formula, symmetry, functional, remark, result, experiment
orthorhombic samarium aluminate, -, DFT-HSE06, 4f levels left out, calculated direct gap Eg^dir 6.21 eV, -
orthorhombic SnSe (tin selenide), Cmcm, DFT-HSE06, -, calculated direct gap Eg^dir 0.76 eV; calculated band gap in the presence of spin-orbit coupling 0.63 eV, "SnSe (orthorhombic (GeS-type, Pnma)): smallest direct gap 1.07 eV (single crystal, 20 K, photoreflectance); SnSe (orthorhombic, Pnma): band gap 0.9 eV"
LaN, P4/nmm, DFT-HSE06, -, calculated direct gap Eg^dir 0.71 eV; calculated band gap in the presence of spin-orbit coupling 0.58 eV, -
rock-salt BaO, Fm-3m, DFT-r2SCAN, -, calculated direct gap Eg^dir 2.38 eV, "smallest direct gap 3.98 eV (NaCl type, single crystal, 2 K, direct gap at X point)"
rhombohedral In8S8Se14W7, R3, DFT-HSE06, -, calculated direct gap Eg^dir 1.03 eV; calculated band gap in the presence of spin-orbit coupling 0.91 eV, -
MgZrF6, P312, DFT-HSE06, -, calculated direct gap Eg^dir 9.22 eV, -
monoclinic BiSi3Te6, C2/m, DFT-HSE06, -, calculated direct gap Eg^dir 1.47 eV; calculated band gap in the presence of spin-orbit coupling 0.69 eV, -
trigonal AlP2Sc, P3m1, DFT-HSE06, -, calculated direct gap Eg^dir 2.03 eV, -
tetragonal ordered GeSe1.5S0.5, I4_1/acd, DFT-HSE06, -, calculated direct gap Eg^dir 2.29 eV, -
Ta6Ir2Pt5Sn7, P1, DFT-r2SCAN, -, calculated direct gap Eg^dir 1.32 eV, -
Li2UN2, P-3m1, DFT-HSE06, -, calculated direct gap Eg^dir 1.97 eV, -
tetragonal CaHf2O6Sr, P4_2mc, r2SCAN+rVV10, -, calculated direct gap Eg^dir 4.75 eV, -
trigonal Al2Ca2Ge2Te, P3m1, DFT-HSE06, -, calculated direct gap Eg^dir 0.57 eV; calculated band gap in the presence of spin-orbit coupling 0.22 eV, -
trigonal O26P6Sr10, P-3, DFT-HSE06, -, calculated direct gap Eg^dir 4.64 eV; calculated band gap in the presence of spin-orbit coupling 4.62 eV, -
LiTlBa2Mg4W2O8(PO4)4, C2, DFT-HSE06, -, calculated direct gap Eg^dir 4.11 eV; calculated band gap in the presence of spin-orbit coupling 4.06 eV, -
Ca3InAs3, Pnma, DFT-HSE06, -, calculated direct gap Eg^dir 1.36 eV, -
wolframite-type ScNbO4, P2/c, DFT-HSE06, -, calculated direct gap Eg^dir 5.22 eV; calculated band gap in the presence of spin-orbit coupling 5.20 eV; mass density 4.83 g/cm³; E_compound − E_competing phases -51 meV atom⁻¹, "band gap 4.8 eV (monoclinic wolframite-type, powder, UV-vis diffuse reflectance)"
orthorhombic BaO2Pd, Pnma, DFT-HSE06, -, calculated direct gap Eg^dir 3.43 eV, -
Th(CO3)(OH)2, P21, DFT-HSE06, -, calculated direct gap Eg^dir 6.66 eV, -
tetragonal GeO4V, I4_1md, r2SCAN+U, -, calculated direct gap Eg^dir 1.54 eV, -
LiBiO3, Pnna, DFT-HSE06, -, calculated direct gap Eg^dir 2.28 eV, LiBiO3 (Pccn): optical gap 1.63 eV (diffuse reflectance)
tetragonal ordered In0.5Al0.5N, I-42d, DFT-HSE06, -, calculated direct gap Eg^dir 2.57 eV, "In0.5Al0.5N (alloy, wurtzite, P63mc): optical gap 2.56 eV (film, sputtered on sapphire, degenerate n-type 10^20-10^21 cm-3, Burstein-Moss shifted)"
BaSb2Te4, Cmcm, DFT-HSE06, -, calculated direct gap Eg^dir 0.43 eV; calculated band gap in the presence of spin-orbit coupling 0.07 eV, -
tetragonal GeHf3O8, I-42m, DFT-HSE06, -, calculated direct gap Eg^dir 6.57 eV; calculated band gap in the presence of spin-orbit coupling 6.37 eV, -
cubic RuTeTh, F-43m, DFT-HSE06, -, calculated direct gap Eg^dir 1.10 eV, -
Ba4PoS3, C2/m, r2SCANh, -, calculated direct gap Eg^dir 2.49 eV; calculated band gap in the presence of spin-orbit coupling 1.90 eV; mass density 4.90 g/cm³; E_compound − E_competing phases 49 meV atom⁻¹, -
trigonal B3LiN, P-3m1, DFT-HSE06, -, calculated direct gap Eg^dir 3.56 eV, -
rhombohedral Cl3LiMg, R3c, DFT-HSE06, -, calculated direct gap Eg^dir 6.81 eV, -
PbSm2ZrO7, Pmm2, DFT-r2SCAN, 4f levels left out, calculated direct gap Eg^dir 1.88 eV, -
monoclinic In4S4Ti, P2_1/c, DFT-HSE06, -, calculated direct gap Eg^dir 1.59 eV, -
orthorhombic GaSbO4 (gallium antimonate), P2_12_12, DFT-HSE06, -, calculated direct gap Eg^dir 3.41 eV, -
orthorhombic Cu2LiPS4, Pmn2_1, DFT-HSE06, -, calculated direct gap Eg^dir 2.85 eV, -